First-principles data

At the DFT (PBEsol) level, Cd<sub>2</sub>STe (P-4m2, #115) shows a compression modulus of 51 GPa.

At the DFT (PBE) level, La<sub>2</sub>NiSnO<sub>6</sub> (P4/mmm, #123) (under 6 GPa pressure) shows a magnetic moment per atom of 0.1 μB/atom.

According to PET-OMat-S (machine-learned potential), ZrNiAuIn (P4mm, #99) has an atomic volume of 19 Å³ per atom.

At the DFT (PBEsol) level, YSi<sub>2</sub>NbO<sub>8</sub> (I-4, #82) (+0.75% biaxial strain parallel to (100)) shows a c lattice constant of 10.68 Å, a mass density of 5.073 g/cc, a nearest-neighbor distance averaged over all atoms of 1.742 Å, a distance from silicon to the closest atom in its first coordination shell of 1.657 Å, a longest Si–X distance (X = first-shell neighbor) of 1.670 Å and a strain perpendicular to the (100) plane of -0.624 %.

At the DFT (PBEsol) level, SrHfO<sub>3</sub> (strontium hafnate) (Cmcm, #63) shows a theoretical lowest direct band-gap energy E<sub>dir</sub> of 3.844 eV. Experiment gives SrHfO3 (Pnma) a band gap of 6.1 eV (film, spectroscopic ellipsometry).

At the MACE-MPA-0 (machine-learned potential) level, Mg<sub>3</sub>ZnO<sub>4</sub> (Imm2, #44) ([100] axis strained uniaxially by +2%) shows an E<sub>strain</sub> of 1.020 meV/atom and a uniaxial stress σ (positive in tension) of 1.402 GPa.

According to DFT (PBEsol), CoPt<sub>3</sub>Ni<sub>2</sub>Cu<sub>6</sub> (Pmm2, #25) (+2.4% biaxial strain parallel to (100)) has a mean density of states in a window of roughly ±0.4 eV centred on E<sub>F</sub> of 0.829 states/eV per atom, a spin polarization ratio near the Fermi energy of -22.10 %, a max. atomic spin moment m<sub>s</sub> of 1.639 μ_B and an average in-plane normal stress (+ tensile, − compressive) of 7.604 GPa.

At the DFT (PBE) level, SiGe (P-6m2) (+0.8% uniaxial strain along [11-20]) shows an atomic volume of 22 Å³ per atom.